DFT results

We ran PBE+U on orthorhombic CdMnFeO₄ (Pnma, orthorhombic) and found that its net magnetic moment is 0.00 μB/atom.
When Zr2Cr3Ru (P63/mmc) is calculated with GGA-PBE, the net magnetic moment is 0.00 μB/atom.
We ran GGA-PBEsol on spinel CdCr₂S₄ (Fd3̄m, cubic) (+1% biaxial strain in the (001) plane, other dimensions held) and found that its net magnetic moment is 0.86 μB/atom. As measured, CdCr2S4 (Fd-3m) has a net moment of 0.857 μB/atom (at 2 K, by SQUID magnetometry, on a single crystal).
We ran PBE+rVV10L on MnFe5Sn2Ge2 (Cm) (+1% uniaxial strain along [100]) and found that its net magnetic moment is 1.10 μB/atom.
When tetragonal PdNi₃ (P4/mmm, tetragonal) is calculated with revPBE, the net magnetic moment is 0.59 μB/atom. When Ni0.75Pd0.25 (alloy, Fm-3m) is measured, the saturation moment per atom is 0.59 μB.
When tetragonal Cr₆RuPdN₂ (P4/mmm, tetragonal) is calculated with GGA-PBE, the net magnetic moment is 0.43 μB/atom.
When rhombohedral VSTe (R3m, rhombohedral) (at 2 GPa) is calculated with LDA, the net magnetic moment is 0.05 μB/atom.
We ran GGA-PBEsol on hexagonal MnFeGe (P6₃/mmc, hexagonal) (+0.5% biaxial strain in the (0001) plane) and found that its net magnetic moment is 0.94 μB/atom.
We ran GGA-PBEsol on tetragonal Ca₂MoFeSi₂ (P4̄m2, tetragonal) and found that its net magnetic moment is 0.38 μB/atom.
We ran PBE+D2 on MgMnSb2 (P4/nmm) and found that its net magnetic moment is 0.00 μB/atom.
We ran LDA on orthorhombic HfVSe₄ (Cmmm, orthorhombic) (+3% uniaxial strain along [100]) and found that its net magnetic moment is 0.14 μB/atom.
We ran r²SCAN on monoclinic Ba₃CuVO₆ (C2/c, monoclinic) and found that its net magnetic moment is 0.18 μB/atom.